Simulation summary

- trigonal KAgMgTe$_{2}$ (space group P3m1): HSE06 computed least direct gap 1.74 eV
- β′-AgZn (space group Pm-3m): PBEsol, Reuss's bound at 300 K Reuss bulk modulus at 300 K by PBEsol 104 GPa
- monoclinic Lu$_{4}$Nb$_{3}$O$_{12}$(AsO$_{4}$) (space group C2): r²SCAN density 7.70 g/cm³, energy above competing phases 4 meV/atom, cohesive energy 6.75 eV/atom
- orthorhombic Ag$_{2}$Al (space group Pnma): PBEsol mean linear thermal expansion at 300 K in the full quasi-harmonic approximation by PBEsol 20.4 10⁻⁶/K, share of the other modes' expansion at 300 K that stiffening modes cancel, by PBEsol 0.0 %, mismatch with 21 × 10⁻⁶/K of the mean linear thermal expansion at 300 K by PBEsol 3.1 10⁻⁶/K [measured: Ag2Al (P63/mmc): linear thermal expansion coefficient 23 10⁻⁶/K (293 K, polycrystalline average derived from measured a- and c-axis expansion, X-ray diffraction)]
- Sr3Mg5BeN6 (space group Cmc21): r2SCAN+rVV10 computed least direct gap 2.16 eV
- orthorhombic K$_{3}$AlBiAs (space group Pmc2$_{1}$): r²SCAN volume 31 Å³ per atom
- orthorhombic ICl (space group Aem2): r2SCAN+rVV10 volume 34 Å³ per atom [measured: ICl (P21/c): volume 35.72 Å³/atom (diffraction)]
- hexagonal Hf$_{3}$AlB$_{4}$ (space group P-6m2): r²SCAN density 10.15 g/cm³, energy above competing phases 35 meV/atom, cohesive energy 6.82 eV/atom, states at Fermi level 0.26 per eV per atom